Computed values

## SiC (C2/c)
PBE results
average volume per atom: 11.0 Å³ per atom
experiment: SiC (R3m): volume 10.35 Å³/atom (diffraction)

## Ba2HfZrO6 (P4/mmm)
AM05 results
average volume per atom: 14.6 Å³ per atom

## Al2ZnO4 spinel (Fd-3m), biaxially strained by -2.4% in the (001) plane
SevenNet-0 (machine-learned potential) results
strain energy: 8.874 meV atom⁻¹
direction-averaged in-plane stress σ_ip (positive for tension): -6.202 GPa

## fcc Ni
PBE results
theoretical density: 8.948 g/cm³
average nearest-neighbour interatomic distance: 2.488 angstrom
lattice constant a: 3.519 angstrom
average distance from the Ni site to its 12 nearest neighbors: 2.488 angstrom
experiment: density 8.8 g/cm³, a = 3.52 Å

## BiNbSrNaO6 (F-43m)
PBEsol results
density of states within about 0.2 eV of the Fermi energy: 0.175 states/eV per atom

## MgGeN2 (P3m1)
PBEsol results
remark: doubtful: the gap is so narrow that the bands may be inverted
direction-averaged hole mass m_h (harmonic mean): 0.364 m_0

## Ag2AlGaSe4 (I-4)
PBEsol results
heat of formation: -0.46 eV atom⁻¹

## α-AlNaO2
PBE results
Voigt–Reuss–Hill shear modulus: 92.39 GPa
E_Hill: 225.1 GPa
C11: 312.0 GPa
C12: 89.62 GPa
C13: 38.60 GPa

## AlAg2Li (Fm-3m)
PBE results
bulk modulus K: 74 GPa

## ordered Hf0.5Zr0.5O2 (P-4m2)
GW (G0W0@LDA) results
computed min. direct gap: 6.204 eV

## alpha-PbO2-type SnO2 (Pbcn)
MACE-MPA-0 (machine-learned potential) results
heat of formation: -1.81 eV atom⁻¹
experiment: SnO2 (P42/mnm): formation enthalpy -577.6 kJ/mol (298 K)

## cristobalite-like BPO4, +1% strain along the [100] axis, no transverse cell relaxation
PBE+D3(BJ) results
computed band gap: 7.70 eV